DFT results

Q: What does DFT-PBE give for a 2D sheet of MoSeTe (biaxial in-plane strain ε = +3.6%)?
A: The valence band maximum below the vacuum level is 5.12 eV.

Q: What does DFT-r2SCAN give for Na2BiAsSnS6 in P3?
A: The calculated energy gap is 1.16 eV.

Q: What does MACE-MPA-0 (machine-learned potential) give for LiSbZr2O6 in P4/mmm (remark: without LO-TO splitting)?
A: The highest Γ-point phonon frequency is 774 cm⁻¹.

Q: What does SevenNet-l3i5 (machine-learned potential) give for Na$_{3}$CoO$_{3}$ in No. 217 (uniaxial strain ∥ [001]: -1.5%)?
A: The volume per atom is 15.6 A^3/atom.
Measurements on unstrained Na3CoO3 (P-1) find a volume of 13.78 Å³/atom (diffraction).

Q: What does DFT-PBEsol give for Si$_{7}$C$_{3}$ in No. 44 (P = 16 GPa)?
A: The DOS near E$_{F}$ (about ±0.2 eV) is 0.259 states/eV per atom.

Q: What does DFT-r2SCAN give for MnP-type FeAs in No. 62 (+2.4% biaxial strain in (010), no Poisson relaxation)?
A: The highest spin moment of any atom is 2.097 μ_B.
Experiment gives unstrained FeAs (orthorhombic MnP-type, Pnma) an ordered moment of 0.5 μB (powder, for Fe, 12 K, neutron diffraction).

Task: estimate the DFT-PBEsol result for Bi$_{4}$Te$_{2}$Se in No. 166.
Answer: E$_{f}$ -0.21 eV atom⁻¹

Q: What does DFT-PBEsol give for ordered In$_{0.25}$Ga$_{0.25}$Al$_{0.5}$As$_{0.25}$Sb$_{0.75}$ in No. 6 (uniaxial strain ∥ [010]: +1%)?
A: The volume per atom is 28.7 A^3/atom.

Task: estimate the DFT-PBE result for Ba$_{2}$LaTaO$_{6}$ in No. 148.
Answer: volume per atom 16.6 A^3/atom

Task: estimate the DFT-PBE result for a 2D sheet of ordered W$_{0.5}$Mo$_{0.5}$Se$_{2}$ (biaxial in-plane strain ε = +2.4%).
Answer: electron affinity (EA) 3.93 eV

Q: What does DFT-r2SCAN give for ZrMoSe$_{3}$Te in No. 156 (biaxial ε$_{∥}$ = -1.6%, (0001) plane)?
A: The calculated energy gap is 0.00 eV.

Task: estimate the DFT-PBEsol result for Sr3MgCoO6 in R-3c (spins alternating (0001) planes).
Answer: highest spin moment of any atom 0.725 μ_B and energy difference ΔE relative to the calculation started from ferromagnetic (FM) order 60.76 meV per Co atom

Q: What does DFT-PBE give for Ag4CuInSn2 in Pm (-3% biaxial strain in the (010) plane, other dimensions held)?
A: The DOS near E$_{F}$ (about ±0.2 eV) is 0.305 states/eV per atom and the mean in-plane normal stress in the tension-positive convention is -4.975 GPa.

Q: What does DFT-PBE give for ordered Sn$_{0.75}$Ge$_{0.25}$Te$_{0.75}$Se$_{0.25}$ in No. 160 (biaxial ε$_{∥}$ = -1%, (0001) plane)?
A: The volume per atom is 31.3 A^3/atom.

Task: estimate the DFT-PBEsol result for Ag₂InScF₆ in #225.
Answer: E$_{f}$ -2.11 eV atom⁻¹

Q: What does optB88-vdW give for ordered In$_{0.5}$Al$_{0.5}$As$_{0.5}$P$_{0.5}$ in No. 156?
A: The volume per atom is 25.0 A^3/atom.